First-principles data

compound; symmetry; case; observed; method; remark; result
LaYFe₂CGe₂; Cm; +1% strain applied along the [100] axis; -; r2SCAN; -; "lattice constant a 11.00 Å; lattice constant b 4.022 Å; lattice constant c 7.033 Å; density 6.815 g/cm³; mean distance to the nearest neighbour 2.193 Å; shortest distance from La to its first shell of neighbours 2.722 Å"
uranium diarsenide (UAs₂); Pnma; +1.2% isotropic strain within the (100) plane; -; PBEsol; -; "lattice constant a 6.901 Å; lattice constant b 3.867 Å; lattice constant c 9.358 Å; density 10.32 g/cm³; mean distance to the nearest neighbour 2.776 Å; shortest distance from As to its first shell of neighbours 2.602 Å"
Mn-Fe-Co-Ni compound Mn₃FeCo₂Ni₆; Pmm2; +2% isotropic strain within the (001) plane; -; PBEsol; -; "lattice constant a 3.615 Å; lattice constant b 5.001 Å; lattice constant c 7.338 Å; density 8.645 g/cm³; mean distance to the nearest neighbour 2.415 Å; shortest distance from Co to its first shell of neighbours 2.363 Å"
strontium calcium bismuth selenide Sr₂Ca₂Bi₂Se; I4/mmm; under 2 GPa; -; r2SCAN; -; "lattice constant a 5.272 Å; lattice constant c 17.22 Å; density 5.219 g/cm³; mean distance to the nearest neighbour 2.948 Å; shortest distance from Sr to its first shell of neighbours 3.056 Å; longest distance from Sr to its first shell of neighbours 3.307 Å"
Ga₇P₂Bi₂Sb₃; R3m; -; -; r2SCAN; -; "lattice constant a 4.247 Å; lattice constant c 72.97 Å; density 5.827 g/cm³; mean distance to the nearest neighbour 2.543 Å; shortest distance from Sb to its first shell of neighbours 2.618 Å; longest distance from Sb to its first shell of neighbours 2.667 Å"
stannic fluoride (SnF₄); C2/c; under 4 GPa; SnF4 (tetragonal, I4/mmm) at ambient pressure: density = 4.78 g/cm³ (298 K); HSE06+D3; -; "lattice constant a 9.471 Å; lattice constant b 4.859 Å; lattice constant c 4.854 Å; density 5.916 g/cm³; mean distance to the nearest neighbour 2.065 Å; shortest distance from Sn to its first shell of neighbours 2.064 Å"
Cu₄Cd₂HfSnS₈; Amm2; -; -; HSE06; -; "lattice constant a 7.960 Å; lattice constant b 7.957 Å; lattice constant c 10.85 Å; density 4.990 g/cm³; mean distance to the nearest neighbour 2.377 Å; shortest distance from Hf to its first shell of neighbours 2.395 Å"
Ni-Cu-Al compound NiCu₆Al₇; P2/m; -; -; r2SCAN; -; "lattice constant a 6.631 Å; lattice constant b 2.873 Å; lattice constant c 9.455 Å; density 5.869 g/cm³; mean distance to the nearest neighbour 2.524 Å; β of the conventional cell 98.99 °"
Ba-Sr-Mg-Ag compound BaSrMg₅Ag₅; Pmmm; -; -; r2SCAN; -; "lattice constant a 4.647 Å; lattice constant b 6.033 Å; lattice constant c 10.29 Å; density 5.097 g/cm³; mean distance to the nearest neighbour 2.961 Å"
GaAl₂PAs₂; Imm2; -1% isotropic strain within the (100) plane; -; PBEsol; -; "lattice constant a 3.986 Å; lattice constant b 11.77 Å; lattice constant c 5.544 Å; density 3.889 g/cm³; mean distance to the nearest neighbour 2.385 Å; shortest distance from As to its first shell of neighbours 2.435 Å"
Cu₂In₂Te₃S; C2; +1.6% strain applied along the [001] axis; -; HSE06; -; "lattice constant a 13.54 Å; lattice constant b 6.041 Å; lattice constant c 6.170 Å; density 5.684 g/cm³; mean distance to the nearest neighbour 2.492 Å; shortest distance from In to its first shell of neighbours 2.536 Å"
calcium silver tin nitride Ca₄AgSnN₂; Amm2; -; -; r2SCAN; -; "lattice constant a 4.963 Å; lattice constant b 3.547 Å; lattice constant c 19.41 Å; density 4.032 g/cm³; mean distance to the nearest neighbour 2.487 Å; shortest distance from Ca to its first shell of neighbours 2.380 Å"
BaAuSn3; I4mm; -1% biaxial strain in the (001) plane; unstrained BaAuSn3 (I4mm): a = 4.997, c = 11.111 Å (293 K, diffraction); r2SCAN; -; "lattice constant a 5.009 Å; lattice constant c 11.29 Å; density 8.096 g/cm³; mean distance to the nearest neighbour 2.952 Å; shortest distance from Ba to its first shell of neighbours 3.717 Å; longest distance from Ba to its first shell of neighbours 4.516 Å"
cadmium magnesium selenide CdMgSe₂; Cmc2₁; -; -; PBEsol; -; "lattice constant a 3.938 Å; lattice constant b 15.98 Å; lattice constant c 6.435 Å; density 4.832 g/cm³; mean distance to the nearest neighbour 2.575 Å"
Ba2Sc2O5; Pbam; at 6 GPa; -; r2SCAN; -; "lattice constant a 5.859 Å; lattice constant b 11.58 Å; lattice constant c 3.961 Å; density 5.493 g/cm³; mean distance to the nearest neighbour 2.151 Å"
magnesium cobalt bismuth oxide MgCo₂BiO₆; R3; -2% isotropic strain within the (0001) plane; -; r2SCAN; -; "lattice constant a 5.076 Å; lattice constant c 13.30 Å; density 7.507 g/cm³; mean distance to the nearest neighbour 1.932 Å; shortest distance from Mg to its first shell of neighbours 2.053 Å; longest distance from Mg to its first shell of neighbours 2.106 Å"
Mg2Cd3ZnS6; P2/m; -; -; r2SCAN; -; "lattice constant a 6.568 Å; lattice constant b 3.779 Å; lattice constant c 9.296 Å; density 4.633 g/cm³; mean distance to the nearest neighbour 2.543 Å; β of the conventional cell 90.48 °"
Mn-Co-Ga compound MnCo₃Ga₂; P3̄m1; -1.2% strain applied along the [11̄00] axis; -; r2SCAN; -; "lattice constant a 3.996 Å; lattice constant c 9.913 Å; density 8.915 g/cm³; mean distance to the nearest neighbour 2.428 Å; shortest distance from Co to its first shell of neighbours 2.412 Å; longest distance from Co to its first shell of neighbours 2.854 Å"
Pb₂Mg₂SSe₃; P4mm; +1.5% isotropic strain within the (110) plane; -; HSE06; -; "lattice constant a 4.171 Å; lattice constant c 11.67 Å; density 5.990 g/cm³; mean distance to the nearest neighbour 2.681 Å; shortest distance from Se to its first shell of neighbours 2.647 Å; longest distance from Se to its first shell of neighbours 3.506 Å"
In₅SbTe₉; P31m; -; -; r²SCAN+D3(BJ); -; "lattice constant a 7.353 Å; lattice constant c 10.29 Å; density 6.356 g/cm³; mean distance to the nearest neighbour 2.903 Å"
Co-Ni compound Co₂Ni; Pnma; -; -; r2SCAN; -; "lattice constant a 4.911 Å; lattice constant b 3.531 Å; lattice constant c 7.364 Å; density 9.183 g/cm³; mean distance to the nearest neighbour 2.442 Å"
HfNiSi3; P2/m; +1.6% biaxial strain in the (100) plane; -; r2SCAN; -; "lattice constant a 3.839 Å; lattice constant b 3.827 Å; lattice constant c 10.41 Å; density 7.114 g/cm³; mean distance to the nearest neighbour 2.329 Å; shortest distance from Ni to its first shell of neighbours 2.167 Å"
Ga5N3As2; R3m; -; -; PBEsol; -; "lattice constant a 3.486 Å; lattice constant c 43.94 Å; density 5.821 g/cm³; mean distance to the nearest neighbour 2.070 Å"
In₂SnGeTe₄; P1̄; P2/m ordered phase; -; PBEsol; -; "lattice constant a 4.338 Å; lattice constant b 7.494 Å; lattice constant c 7.523 Å; density 6.703 g/cm³; mean distance to the nearest neighbour 3.029 Å"
iron titanium germanide FeTi₂Ge₂; P4/mbm; -; -; PBEsol; -; "lattice constant a 6.178 Å; lattice constant c 3.784 Å; density 6.826 g/cm³; mean distance to the nearest neighbour 2.437 Å"
tungsten aluminum oxide WAlO₄; Immm; under 10 GPa; WAlO4 (C2/m) at ambient pressure: density = 7.69 g/cm³ (single crystal); r2SCAN; doubtful: the cells may differ in a second way, such as a distortion that only some of them made, so their differences needn't come from the stated change; "lattice constant a 6.319 Å; lattice constant b 6.278 Å; lattice constant c 11.78 Å; density 7.809 g/cm³; mean distance to the nearest neighbour 1.893 Å; shortest distance from W to its first shell of neighbours 1.891 Å"
tungsten monocarbide (WC); P4/nmm; -; WC (hexagonal, P-6m2): density = 15.77 g/cm³ (theoretical); r2SCAN; -; "lattice constant a 3.033 Å; lattice constant c 4.558 Å; density 15.51 g/cm³; mean distance to the nearest neighbour 2.167 Å; shortest distance from W to another atom 2.167 Å"
Mg-Pd-Au compound Mg₄PdAu₂; R3̄m; -; -; r2SCAN; -; "lattice constant a 4.526 Å; lattice constant c 22.00 Å; density 7.627 g/cm³; mean distance to the nearest neighbour 2.750 Å"
Ti3Mn2Pd; P4/mmm; -; -; PBEsol; -; "lattice constant a 2.984 Å; lattice constant c 9.086 Å; density 7.385 g/cm³; mean distance to the nearest neighbour 2.545 Å"
Fe-Rh-Pt compound Fe₅RhPt₂; I4/mmm; -1% isotropic strain within the (001) plane; -; PBEsol; -; "lattice constant a 5.214 Å; lattice constant c 7.397 Å; density 12.76 g/cm³; mean distance to the nearest neighbour 2.607 Å; shortest distance from Fe to its first shell of neighbours 2.607 Å; longest distance from Fe to its first shell of neighbours 2.611 Å"
calcium silver sulfide CaAg₂S₂; P3̄m1; -; -; HSE06; -; "lattice constant a 4.199 Å; lattice constant c 6.842 Å; density 5.085 g/cm³; mean distance to the nearest neighbour 2.681 Å; shortest distance from Ca to its first shell of neighbours 2.876 Å; longest distance from Ca to its first shell of neighbours 2.876 Å"
Si₉C₇; P3m1; under 2 GPa; -; r²SCAN+rVV10; -; "lattice constant a 2.815 Å; lattice constant c 25.59 Å; density 3.184 g/cm³; mean distance to the nearest neighbour 1.876 Å; shortest distance from C to its first shell of neighbours 1.537 Å; longest distance from C to its first shell of neighbours 1.905 Å"